Simulation summary

hcp Ti, under biaxial strain of -1.6% in the (0001) plane | r2SCAN (remark: without LO-TO splitting) | highest-frequency Γ mode without LO–TO splitting 181 1/cm
potassium lithium telluride KLiTe [P4/nmm] | PBEsol (remark: without LO-TO splitting) | highest-frequency Γ mode without LO–TO splitting 337 1/cm
Ti-W-Al compound TiWAl₂ [P4/mmm], in the TiCuAl₂ lattice | r2SCAN (remark: without LO-TO splitting) | highest-frequency Γ mode without LO–TO splitting 402 1/cm
B2 RuGa [Pm-3m] | r2SCAN (remark: without LO-TO splitting) | highest-frequency Γ mode without LO–TO splitting 221 1/cm
rock-salt YSe [Fm-3m] | LDA (remark: without LO-TO splitting) | highest-frequency Γ mode without LO–TO splitting 220 1/cm
wurtzite ZnTe | PBEsol (remark: without LO-TO splitting) | highest-frequency Γ mode without LO–TO splitting 184 1/cm; vs measured: ZnTe (zinc blende, F-43m): highest zone-centre phonon 177 cm⁻¹ (single crystal, 300 K, off-resonance Raman)
tantalum titanium carbide Ta₂TiC₃ [Immm] | PBEsol (remark: without LO-TO splitting) | highest-frequency Γ mode without LO–TO splitting 682 1/cm
BeZnS2 [P-4m2] | PBEsol (remark: without LO-TO splitting) | highest-frequency Γ mode without LO–TO splitting 566 1/cm